First-principles data

We ran r2SCAN on ThRu2Ge2 (No. 139) and found that its shear modulus is 78 GPa and its Young's modulus is 203 GPa. We ran r2SCAN on the V2Si4O13(1-20) surface (No. 1) and found that its surface energy is 1.15 J/m². We ran DD-r²SCANH with spin-orbit coupling on lithium tellurate (Li2TeO4) (No. 91) and found that its excess of the least direct gap over the band gap by DD-r2SCANH is 0.00 eV. We ran r2SCAN on Zr24AsO47 (P1) and found that its net magnetic moment is 0.00 μB per atom. When the Nd8O9Se3(11-1) surface (No. 11) is calculated with r2SCAN, the surface energy is 0.84 J/m². When Cr2ZrC6Te4 (P-3m1) is calculated with r2SCAN, the density is 4.96 g/cm³, the energy above competing phases is 98 meV/atom, the cohesive energy is 5.47 eV/atom and the states at Fermi level is 0.25 per eV per atom. When KTh2Ga2Ge2N2 (No. 164) is calculated with r²SCAN+rVV10, the density is 6.60 g/cm³, the energy above competing phases is 17 meV/atom, the cohesive energy is 5.12 eV/atom and the states at Fermi level is 0.10 per eV per atom. When Zr13Hg6N8 (No. 164) is calculated with r2SCAN, the mean linear thermal expansion at 300 K in the full quasi-harmonic approximation by r2SCAN is 9.2 10⁻⁶/K and the share of the positive part of the expansion at 300 K that modes with a negative Grüneisen parameter cancel, by r2SCAN is 0.00 %. When a neutral missing N atom in Li2MgHfZrN4 (No. 11) (N-rich growth conditions) is calculated with r2SCAN, the formation energy is 4.16 eV. When NiTiF8 (No. 62) is calculated with r²SCAN+rVV10, the shear modulus is 22 GPa and the Young's modulus is 57 GPa. When barium metagermanate (BaGeO3) (No. 19) is calculated with an estimate of Ce³⁺'s light (r²SCAN+U ΔSCF and a learned potential's force constants), the estimated Stokes shift of Ce³⁺ is 0.44 eV and the estimated width of each of Ce³⁺'s two emission bands at 300 K is 264 meV. When (NO2)8(PBrF5)(PF6)7 (No. 8) (NM calculation) is calculated with HSE06+D3, the calculated band gap is 2.93 eV.